Simulation summary

crystal & symmetry & case & experimental value & theory & remark & result \\
\hline
PbGe9 & I-4m2 & -0.5% biaxial strain in the (100) plane & - & r²SCAN & - & volume 24.3 Å³/atom \\
TiZrCN & R3m, rhombohedral & -0.8% uniaxial strain along [1-100] & - & r²SCAN & - & density of states within about 0.2 eV of the Fermi level 0.293 states/eV per atom; mean Fermi velocity 6.778 10⁵ m/s; energy relative to the unstrained cell 1.021 meV/atom; uniaxial stress, positive in tension -3.548 GPa \\
Zn$_{4}$STe$_{3}$ & P3m1, trigonal & - & - & CAM-B3LYP & - & calculated band gap 3.91 eV \\
Cs$_{2}$Hg$_{2}$Br$_{2}$I$_{3}$Cl & Pm, monoclinic & +0.8% uniaxial strain along [001] & - & r²SCAN & - & longest distance from I to its first shell of neighbours 2.794 Å; mean transverse strain -0.181 % \\
Sc$_{4}$Mn$_{4}$PbSi$_{3}$ & I4mm, tetragonal & no spin & - & PBEsol & - & lattice constant a 5.372 Å; lattice constant c 13.48 Å; density 5.899 g/cm³; mean distance to the nearest neighbour 2.471 Å \\
C4H12CuN2O4 & P21/c & - & - & PBEsol+D3(BJ) & - & calculated band gap 0.76 eV \\
V$_{10}$CuAu & C2/m, monoclinic & +4.5% shear strain between [010] and [100] & - & HSE06 & - & calculated band gap 0.00 eV \\
Sc$_{4}$Cu$_{3}$Pd & Cmmm, orthorhombic & - & - & r²SCAN & - & density of states within about 0.2 eV of the Fermi level 0.656 states/eV per atom \\
Co3RuAg6Cu6 & Pm & -0.5% uniaxial strain along [100] & - & PBEsol & - & longest distance from Ag to its first shell of neighbours 2.825 Å; mean transverse strain 0.171 % \\
Li3AuZn & C2/c & - & - & r²SCAN & - & volume 14.9 Å³/atom \\
RbLiCdSe$_{2}$ & I$\bar{4}$m2, tetragonal & - & - & SevenNet-0 (machine-learned potential) & - & shear modulus (Hill average) 7.98 GPa; Young's modulus (Hill average) 20.72 GPa; elastic constant C11 40.29 GPa; elastic constant C12 9.32 GPa; elastic constant C13 8.13 GPa; elastic constant C33 25.84 GPa \\
Mg$_{3}$RuPd$_{2}$InGa$_{2}$ & Amm2, orthorhombic & - & - & HISS & - & density of states within about 0.2 eV of the Fermi level 0.253 states/eV per atom \\
MgIn$_{2}$Se$_{4}$ & P$\bar{4}$2m, tetragonal & - & - & rev-vdW-DF2 & - & energy of formation -0.73 eV/atom \\
Y3PbC & Pm-3m & -1.6% biaxial strain in the (110) plane & - & r²SCAN & - & volume 23.1 Å³/atom \\
Ba2Nb5O9 & P4/mmm & +2.25% biaxial strain in the (100) plane, other dimensions held & - & BLYP & - & calculated band gap 0.00 eV \\
ZnTe & P6422 & -3% biaxial strain in the (10-10) plane & unstrained ZnTe (F-43m): volume 28.22 Å³/atom (diffraction) & MACE-MPA-0 (machine-learned potential) & - & volume 25.7 Å³/atom \\
Fe$_{3}$Pd & Cmmm, orthorhombic & - & - & SCAN & - & density of states within about 0.2 eV of the Fermi level 0.673 states/eV per atom; mean Fermi velocity 4.217 10⁵ m/s; spin polarisation near the Fermi level -58.66 %; largest spin moment on one atom 2.928 μB \\
NiCdF6 & R-3 & +1% uniaxial strain along [0001] & - & PBEsol & - & volume 12.3 Å³/atom \\
Rb$_{3}$MnO$_{4}$ & I$\bar{4}$2m, tetragonal & on the lattice of K3MnO4 & - & PBEsol+U & - & largest spin moment on one atom 1.860 μB \\
Zr$_{3}$Pd$_{4}$Sb$_{2}$As$_{2}$ & I$\bar{4}$2m, tetragonal & - & - & r²SCAN & - & volume 21.6 Å³/atom \\
ZnPd2In & P63/mmc & - & - & LDA & - & energy relative to the Fm-3m structure 164.3 meV/atom \\
Hg$_{6}$Cu & R$\bar{3}$m, rhombohedral & - & - & PBEsol & - & density of states within about 0.2 eV of the Fermi level 0.285 states/eV per atom \\
SnGeSe$_{3}$ & P$\bar{3}$1m, trigonal & - & - & LDA & - & density of states within about 0.2 eV of the Fermi level 0.435 states/eV per atom \\
Ba$_{2}$Mg$_{4}$GaSn$_{3}$ & P$\bar{4}$m2, tetragonal & +1.5% uniaxial strain along [001] & - & r²SCAN & - & calculated band gap 0.00 eV \\
ReCo3 & P63/mmc & - & - & HSE06 & doubtful & energy of formation 0.28 eV/atom \\
Ag2GaAsSe4 & I-4 & - & - & LAK & - & onset of strong absorption (10 per μm) 1.562 eV; reflectance at 589 nm 31.61 %; refractive index at 589 nm 3.277; extinction coefficient at 589 nm 0.934; refractive index at 193 nm 1.889; extinction coefficient at 193 nm 1.816 \\
As$_{4}$Te$_{3}$S$_{3}$ & Cm, monoclinic & - & - & HSE06+D3 & doubtful & mean electron mass 0.27 m_e \\
HfTi7O16 & P1 & +1% uniaxial strain along [001] & - & PBEsol & - & hole mass (harmonic mean over directions) 1.518 m_e; energy relative to the unstrained cell 0.497 meV/atom; uniaxial stress, positive in tension 1.667 GPa \\
HfSnTe4 & P-3m1 & at 8 GPa & - & rev-vdW-DF2 & - & volume 26.4 Å³/atom \\
InCuFe$_{2}$S$_{4}$ & I$\bar{4}$2m, tetragonal & +1.5% biaxial strain in the (001) plane, other dimensions held & - & PBEsol+DMFT & - & largest lasting moment of a d shell in the paramagnet 2.994 μB; largest instantaneous moment of a d shell 3.117 μB \\
Si$_{3}$Ge$_{7}$ & I$\bar{4}$m2, tetragonal & - & - & HSE06 & - & volume 21.9 Å³/atom \\
Ca$_{2}$Ag$_{2}$CuNi$_{7}$ & Pm, monoclinic & - & - & PBEsol & - & energy of formation -0.06 eV/atom \\